Simulation summary

HSE06@PBE predicts that beta-cristobalite SiO2 (Fd-3m) (under uniaxial strain of -2.4% in the [111] direction) has a calculated smallest direct gap of 7.128 eV. In the lab, unstrained SiO2 (P42/mnm) shows an optical gap of 8.75 eV (single crystal, 290 K, optical absorption threshold).
DFT (PBE) predicts that tetragonal Sn7Li5 (I4mm) has a volume of 22.8 Å³ per atom.
PBEsol+D3 gives trigonal Zn2MgTe3 (P3m1) a hole mass (harmonic mean over directions) of 0.234 m_e.
DFT-LDA predicts that rhombohedral PtCdH6 (R-3) (external pressure of 3 GPa) has an electron effective mass of 0.39 electron masses.
PBE+U predicts that wolframite-type MoMnO4 has a largest spin moment on one atom of 4.590 μB.
PET-MAD-S 1.6+D3(BJ) (machine-learned potential) predicts that Ba2YNbO6 (Fm-3m) (-0.5% biaxial strain in the (111) plane) has a volume of 14.9 Å³ per atom. Experimentally, unstrained Ba2YNbO6 (Fm-3m) has a volume of 14.99 Å³/atom (diffraction).
DFT-LDA gives trigonal AlGaIn4N6 (P3m1) a calculated smallest direct gap of 0.292 eV.
DFT (PBE) gives L12 PtNi3 an elastic constant C12 of 165.0 GPa, an elastic constant C44 of 121.7 GPa, a largest spin moment on one atom of 0.719 μB, a Poisson's ratio (Hill average) of 0.306, a longitudinal speed of sound in a polycrystal of 5.075 km/s and a transverse speed of sound in a polycrystal of 2.682 km/s.
DFT (PBEsol) predicts that orthorhombic ordered InAs0.75Sb0.25 (Amm2) ((001)-plane biaxial strain: -4.5%, cell clamped out of plane) has a mean distance to the nearest neighbour of 2.583 Å, a shortest distance from As to its first shell of neighbours of 2.553 Å and a longest distance from As to its first shell of neighbours of 2.599 Å.
MACE-MPA-0 (machine-learned potential) predicts that monoclinic ReTiNb2 (P2/m) has a lowest optical phonon at the zone centre (negative if imaginary) of 140.7 cm⁻¹.
DFT (r2SCAN) gives monoclinic ordered YScAl0.5In0.5N3 (P2/m) (biaxially strained by -1.5% in the (001) plane) a volume of 12.1 Å³ per atom.
DFT (PBE) predicts that trigonal ordered In0.5Ga0.5P0.5Sb0.5 (P3m1) (biaxially strained by +1.2% in the (0001) plane) has a strain normal to the (0001) plane of -0.470 %.